Simulation summary

compound & space group & system & functional & remark & result & observed \\
\hline
NiCoPt2Ge2 & P-4m2, no. 115 & - & vdW-DF-C09 & - & density of states within about 0.2 eV of the Fermi level 0.453 states/eV per atom & - \\
infinite-layer CuSrO2 & P4/mmm, no. 123 & at 8 GPa & HSE06 & - & density of states within about 0.2 eV of the Fermi level 0.136 states/eV per atom & - \\
AgHBr2 & I4/mcm & - & r2SCAN & - & volume 20.7 Å³ per atom & - \\
BaSr3Ti4O12 & Amm2 & - & HSE06 & - & calculated smallest direct gap 3.232 eV & Ba0.25Sr0.75TiO3 (alloy, Pm-3m): band gap 3.4 eV (film, UV-vis spectrophotometry) \\
ordered Mg0.25Hg0.75S0.25Te0.75 & R3m, no. 160 & - & M06 & - & calculated band gap 0.70 eV & - \\
PdNiZr4Ge2Si2 & Cm, no. 8 & - & BEEF-vdW & - & density of states within about 0.2 eV of the Fermi level 0.494 states/eV per atom & - \\
Au2Ag5 & C2/m, no. 12 & under biaxial strain of -1% in the (100) plane & WC & - & density of states within about 0.2 eV of the Fermi level 0.267 states/eV per atom & - \\
C3H20N4Se10 & Fmm2, no. 42 & lattice parameters set to C3H20N4S10 values & HSE06+D3 & - & mean distance to the nearest neighbour 1.340 Å; mean distance from the Se site to its first shell of neighbours 1.714 Å & - \\
SnTi3O8 & P2, no. 3 & - & PBEsol & - & hole mass (harmonic mean over directions) 1.720 m_e & - \\
Pb2SrTe3 & P-3m1, no. 164 & lattice parameters set to SrSn2Te3 values & HSE12 & - & calculated band gap 1.83 eV & - \\
HgAg2SiS4 & Pmn21, no. 31 & - & r2SCAN & - & onset of strong absorption (10 per μm) 2.439 eV; reflectance at 589 nm 24.39 %; refractive index at 589 nm 2.929; extinction coefficient at 589 nm 0.240; refractive index at 193 nm 2.165; extinction coefficient at 193 nm 1.523 & - \\
SnCsH & P21/m, no. 11 & - & BEEF-vdW & without LO-TO splitting & highest zone-center phonon 1427 cm⁻¹ & - \\
Ni3B (trinickel boride) & I-42m, no. 121 & - & r2SCAN & - & density of states within about 0.4 eV of the Fermi level 0.796 states/eV per atom & - \\
AlCuMg2S4 & I-42m, no. 121 & lattice parameters set to Mg2CuAlSe4 values & mTASK & doubtful & hole mass (harmonic mean over directions) 6.407 m_e & - \\
ordered HfZr0.25Ti0.75O & Cm, no. 8 & under biaxial strain of -1.6% in the (010) plane & MACE-MPA-0 (machine-learned potential) & - & energy relative to the unstrained cell 7.280 meV/atom; mean in-plane stress, positive in tension -5.217 GPa & - \\
Zn4PbMgTe6 & P3m1, no. 156 & - & HSE06 & - & calculated smallest direct gap 1.760 eV & - \\
Co15Fe4Mn & P4/mmm, no. 123 & - & SOGGA & - & calculated band gap 0.00 eV & - \\
Al4Cu2Fe & I4/mmm, no. 139 & - & OFR2 & doubtful: it includes the strain energy of another functional's geometry & formation energy -0.24 eV per atom & - \\
CoErC & P42/mmc, no. 131 & +0.8% uniaxial deformation along [100] & PBEsol & doubtful & density of states within about 0.2 eV of the Fermi level 1.931 states/eV per atom; energy relative to the unstrained cell 0.932 meV/atom & - \\
ordered NaTaSe1.5S0.5 & P3m1, no. 156 & under biaxial strain of -2% in the (0001) plane & GLLB-SC & - & electron effective mass 0.50 electron masses & - \\
ordered Sr0.5Ca0.5Te2 & P4/nbm, no. 125 & - & PET-OMat-S (machine-learned potential) & - & shear modulus (Hill average) 19.88 GPa; Young's modulus (Hill average) 49.97 GPa; elastic constant C11 59.32 GPa; elastic constant C12 38.02 GPa; elastic constant C13 16.92 GPa; elastic constant C33 51.88 GPa & - \\
Bi2Ni2Pd2Zr3As2 & Pm, no. 6 & - & r2SCAN & - & density 9.246 g/cm³; mean distance to the nearest neighbour 2.579 Å; lattice constant a 6.866 Å; lattice constant b 3.958 Å; lattice constant c 7.756 Å; β of the conventional cell 93.18 ° & - \\
C3H12GaN & R3m, no. 160 & at 8 GPa & BEEF-vdW & - & calculated smallest direct gap 5.862 eV & - \\
Mg4Ta2O9 & P321 & - & PBEsol & - & density 5.962 g/cm³; mean distance to the nearest neighbour 1.929 Å; lattice constant a 5.225 Å; lattice constant c 14.21 Å & - \\
Ag6Au2Ti & C2/m, no. 12 & - & PBEsol+DMFT & - & largest lasting moment of a d shell in the paramagnet 0.427 μB; largest instantaneous moment of a d shell 1.725 μB; mass enhancement of the quasiparticles 1.234 & - \\
PbSiGe2 & Amm2, no. 38 & uniaxially strained by +1.6% along [100], zero transverse strain & PBEsol & - & density of states within about 0.2 eV of the Fermi level 0.089 states/eV per atom; energy relative to the unstrained cell 1.828 meV/atom; uniaxial stress, positive in tension 1.537 GPa & - \\
InAuSr & Pnma, no. 62 & under biaxial strain of +1.5% in the (001) plane & r2SCAN & - & volume 26.6 Å³ per atom & - \\
Ba2Ga3Al4Ge & P-4m2 & +3% biaxial strain in the (001) plane & rMS-RPBEl & - & density of states within about 0.2 eV of the Fermi level 0.271 states/eV per atom & - \\
Al2PtRu2IrMn2 & P-4m2, no. 115 & - & PBEsol+DMFT & - & largest lasting moment of a d shell in the paramagnet 3.516 μB; largest instantaneous moment of a d shell 3.699 μB & - \\
Sn4PbAs2 & P1 & - & PET-OMat-S (machine-learned potential) & - & shear modulus (Hill average) 8.42 GPa; Young's modulus (Hill average) 22.53 GPa; Poisson's ratio (Hill average) 0.337; longitudinal speed of sound in a polycrystal 2.344 km/s; transverse speed of sound in a polycrystal 1.162 km/s; elastic Debye temperature 122.8 K & - \\
GaFe7 & I4/mmm, no. 139 & - & HSEsol & - & calculated band gap 0.00 eV & - \\
Ir7RhNi2 & P3m1 & -3% uniaxial strain along [0001] & HSE06 & - & energy relative to the unstrained cell 17.23 meV/atom; uniaxial stress, positive in tension -13.43 GPa & - \\